Compound & Symmetry & Method & Volume [A^3/atom] & measured \\
\hline
ScBeC & #194 & DFT-r2SCAN & 10.2 & - \\
OsZn$_{2}$H$_{6}$ & #225 & r²SCAN+rVV10 & 7.6 & - \\
Li$_{4}$BaCd & #164 & r²SCAN+rVV10 & 28.4 & - \\
LiTiPdTl & #216 & DFT-r2SCAN & 16.2 & - \\
BaBiO$_{2}$I & #107 & r²SCAN+rVV10 & 24.1 & BaBiO2I (Cmcm): volume = 24.69 Å³/atom (diffraction) \\
NaCd$_{3}$Sn & #139 & DFT-r2SCAN & 24.7 & - \\
NaV$_{2}$ReO$_{9}$ & #85 & DFT-r2SCAN & 15.4 & - \\
Li$_{2}$ZnO$_{2}$ & #137 & r²SCAN+rVV10 & 9.5 & - \\
NaScI$_{3}$ & #188 & r²SCAN+rVV10 & 33.6 & - \\
LiNiSb & P63/mmc & DFT-PBEsol & 16.9 & - \\
Ba$_{2}$Mn$_{2}$SbAsF$_{2}$ & #129 & DFT-r2SCAN & 23.3 & - \\
K$_{3}$ReO$_{2}$(CN)$_{4}$ & #2 & r²SCAN+rVV10 & 18.5 & volume = 19.01 Å³/atom (diffraction) \\